DFT results

At the PET-OMat-S (machine-learned potential) level, BaGa3 (P63/mmc) shows a C11 of 50.40 GPa, a C12 of 51.53 GPa, a C13 of 12.84 GPa, a C33 of 77.47 GPa and a C44 of 10.96 GPa.
According to DFT-PBEsol, a (110)-oriented Y3PdZn2 surface (P4/mmm) (5.0 Å film) has an electronic DOS in a window of about ±0.2 eV centered on the Fermi energy of 1.190 states/eV per atom.
At the DFT (LDA) level, a (110)-oriented Ca5Zn4Ge surface (P4/mmm) (7.6 Å film) shows an electronic DOS in a window of about ±0.2 eV centered on the Fermi energy of 0.678 states/eV per atom.
According to WC, a (110)-oriented Pb4SnS5 surface (I4/m) (13.1 Å film) (remark: doubtful: it includes the strain energy of another functional's geometry) has an E_surf of 0.45 J m⁻².
At the DFT-r2SCAN level, V substituting for Cd in rock-salt CdS (Fm-3m) (3.7% V) (remark: doubtful) shows a theoretical maximum bandgap in the neighbourhood of the Fermi energy of 0.670 eV. In the lab, undoped CdS (P63mc) shows a band gap of 2.42 eV.
According to DFT-PBEsol, Ca2CdBi2 (Cmc21) has a frequency of the lowest Γ-point optical mode (negative values denote imaginary frequencies) of 35.29 cm^-1.
According to DFT-r2SCAN, the (100) surface of Y4Al2O (I4/mmm) (4.5 Å film) has a theoretical bandgap energy of 0.00 eV.
According to r2SCAN+rVV10, substitutional vanadium on the Ir site in Ca4IrO6 (R-3c) (1 in 4) has a ΔE_sub of -5.72 eV.